Calculated properties

Crystal & Space group & System & Method & Remark & Result & measured \\
\hline
tantalum diboride & P6$_{3}$/mmc & lattice fixed to that of WB$_{2}$ & DFT (PBEsol) & - & N(E) within ~0.4 eV of E$_{F}$ 0.103 states/eV per atom & - \\
VSeTe & P-6m2 & - & DFT (PBE) & doubtful: it includes the strain energy of another functional's geometry & ΔH$_{f}$ -0.4 eV/atom & - \\
Ba$_{2}$SrZr$_{3}$O$_{9}$ & Amm2 & - & rigid-ion Morse (force field) & doubtful & Voigt–Reuss–Hill shear modulus 102.5 GPa; Young's modulus E in the Hill approximation 258.7 GPa; Voigt-Reuss-Hill Poisson ratio ν$_{VRH}$ 0.261; longitudinal wave speed c$_{L}$ in a polycrystal 7.337 km/s; polycrystalline shear wave velocity 4.170 km/s; Θ$_{D}$ (elastic) 564.2 K & - \\
LiNbO3 & C2/m & - & WC & - & calculated bandgap energy 3.6 eV & LiNbO3 (R3c): optical gap = 3.91 eV (UV absorption edge at an absorption coefficient of 20 cm-1) \\
HfNb$_{3}$O$_{8}$ & Cmmm & uniaxial strain ∥ [100]: +0.8% & DFT (PBEsol) & - & average strain perpendicular to the loading direction -0.193 % & - \\
Pb$_{2}$Sn$_{2}$I$_{7}$Br & - & 2D form, in-plane ε$_{xx}$ = ε$_{yy}$ = +4% & DFT (PBEsol) & doubtful & CBM depth below vacuum 4.2 eV & - \\
MgSr$_{2}$TeO$_{6}$ & P4/mmm & - & r2SCAN+D4 & - & ΔH$_{f}$ -2.4 eV/atom & - \\
Cd3ZnSe2Te2 & P3m1 & -1.5% uniaxial strain along [0001] & DFT (PBE) & without LO-TO splitting & ω$_{max}$(Γ) 207 cm⁻¹ & - \\
MgHfAs2 & R-3m & - & PET-OMAD-S (machine-learned potential) & - & incompressibility 78 GPa & - \\
GaAlBN$_{3}$ & Cm & pressurized to 8 GPa & HSE06@PBE & - & calculated bandgap energy 2.7 eV & - \\
CdHg$_{3}$Br$_{8}$ & P$\bar{4}$2m & -2% isotropic strain within the (001) plane & PBE+D3(BJ) & - & mean atomic volume 33 Å³ per atom & - \\
SbNbO$_{4}$ & Cmmm & - & SevenNet-l3i5 (machine-learned potential) & - & mean atomic volume 14 Å³ per atom & SbNbO4 (Pna21): volume = 13.47 Å³/atom (diffraction) \\
lutetium trifluoride & P$\bar{3}$m1 & pressurized to 8 GPa & DFT (PBEsol) & - & low-frequency dielectric constant 9 & LuF3 (Pnma) at ambient pressure: static permittivity = 9.093 (along a, 295 K, polarized infrared reflectance) \\
ScLuO$_{3}$ & P3m1 & - & MACE-MPA-0 (machine-learned potential) & - & C$_{11}$ 268.1 GPa; C$_{12}$ 147.4 GPa; C$_{13}$ 107.9 GPa; C$_{33}$ 189.8 GPa; C$_{44}$ 85.76 GPa & - \\
Sb$_{2}$Se$_{2}$Te & R$\bar{3}$m & (0001) biaxial strain, ε$_{∥}$ = +3%, ε$_{⊥}$ = 0 & GW (G0W0 from PBE) & - & calculated bandgap energy 0.4 eV & - \\
Be$_{2}$MgZn$_{2}$O$_{5}$ & Cm & (001) biaxial strain, ε$_{∥}$ = +3%, ε$_{⊥}$ = 0 & DFT (PBEsol) & - & electron band mass 0.33 m_0 & - \\
PbMn4SeTe4 & R3m & - & DFT-LDA & - & N(E) within ~0.2 eV of E$_{F}$ 0.518 states/eV per atom; electron spin polarization in an energy window around E$_{F}$ -60.68 %; largest single-site spin moment (m$_{max}$) 4.794 μ_B & - \\
Cd$_{5}$S$_{2}$Se$_{2}$Te & I$\bar{4}$m2 & +1.5% isotropic strain within the (100) plane & DFT-LDA & - & strain energy 3.285 meV atom⁻¹; average in-plane stress (σ$_{xx}$ + σ$_{yy}$)/2 (tensile > 0) 1.291 GPa & - \\
TaNbO$_{5}$ & Pmmm & - & DFT (PBEsol) & doubtful: the cells may differ in a second way, such as a distortion that only some of them made, so their differences needn't come from the stated change & relative energy E$_{rel}$ (reference: P2/m ordering) -0.186 meV atom⁻¹ & - \\
MgZn$_{2}$S$_{2}$Se & P3m1 & - & vdW-DF-C09 & - & lowest Γ-point phonon frequency excluding acoustic modes (imaginary reported as negative) 61.71 cm⁻¹ & - \\
ZrNb$_{3}$Al$_{2}$C$_{2}$ & P3m1 & - & DFT (r2SCAN) & - & lattice parameter a 3.147 Å; unit cell dimension c 14.12 Å; density 6.139 g/cc; average distance from each atom to its closest neighbor 2.371 Å; minimum distance from Al to its nearest neighbors 2.868 Å; first-shell Al bond distance (max.) 3.147 Å & - \\
In4Al2NSb5 & P3m1 & - & SevenNet-0 (machine-learned potential) & - & mean atomic volume 31 Å³ per atom & - \\
Si$_{4}$GeSn$_{3}$ & P2 & under uniaxial strain of +3% in the [010] direction, other dimensions fixed & TPSS & - & N(E) within ~0.2 eV of E$_{F}$ 0.034 states/eV per atom & - \\
MoNb$_{2}$N$_{3}$ & P4/mmm & - & DFT (r2SCAN) & - & density 8.461 g/cc; average distance from each atom to its closest neighbor 2.152 Å; lattice parameter a 3.095 Å; unit cell dimension c 13.26 Å; average distance from the Mo site to its 6 nearest neighbors 2.213 Å & - \\
TaMo & Cmmm & +2.25% isotropic strain within the (100) plane & PET-OMat-S (machine-learned potential) & - & mean atomic volume 17 Å³ per atom & - \\
VReS4 (vanadium rhenium sulfide) & P-6m2 & pressure: 6 GPa & r2SCAN+rVV10 & - & calculated bandgap energy 0.0 eV & - \\
4H-tin(IV) sulfide & - & - & r2SCAN+rVV10 & - & calculated minimum direct band gap 1.853 eV & SnS2 (CdI2 type, P-3m1): smallest direct gap = 2.88 eV (single crystal, forbidden direct transitions, optical absorption) \\
NaNCO & R3m & uniaxial strain ∥ [0001]: +0.8% & PET-OMat-S (machine-learned potential) & - & strain energy 0.230 meV atom⁻¹; uniaxial normal stress (compression negative) 0.603 GPa & - \\
indium sesquioxide & P3$_{1}$21 & (11$\bar{2}$0) biaxial strain, ε$_{∥}$ = +1%, ε$_{⊥}$ = 0 & PBE0@PBE & - & calculated bandgap energy 1.9 eV & unstrained In2O3 (cubic, Ia-3): band gap = 2.8 eV \\
TlCdVO4 & Cmcm & - & DFT (r2SCAN) & - & largest single-site spin moment (m$_{max}$) 0.000 μ_B & - \\
Si$_{5}$GeN$_{8}$ & Pm & under uniaxial strain of +2.4% in the [010] direction, other dimensions fixed & DFT (PBEsol) & - & calculated minimum direct band gap 3.861 eV & - \\
PtPdCo2Si4 & Pm & - & optB86b-vdW & doubtful: it includes the strain energy of another functional's geometry & ΔH$_{f}$ -0.6 eV/atom & - \\